DFT results

Li₉MoTc₇O₃₂ (Cm) by r2SCAN -> density 3.50 g/cm³, energy above competing phases 34 meV/atom, cohesive energy 4.99 eV/atom
Ag2TeSe3 (P63cm) by r2SCAN+rVV10 -> energy of formation -0.03 eV/atom
Ce₂Ni₂Al (P4/mbm) by r2SCAN -> energy of formation -0.42 eV/atom
Sr₂TiVO₆ (P4/mmm) by r2SCAN -> net moment 0.00 μB/atom
CoV₂O₆ (C2/c) by r2SCAN+U -> volume 20.9 Å³/atom; vs measured: CoV2O6 (C2): volume 11.12 Å³/atom (diffraction)
Cs₂ThF₆ (P3̄m1) by HSE06 -> net moment 0.00 μB/atom
Tl₂PbSnS₄ (P2₁) by r2SCAN+rVV10 -> density 6.63 g/cm³, cohesive energy 3.48 eV/atom
LaCrSbO6 (P2/c) by r2SCAN+U -> volume 13.3 Å³/atom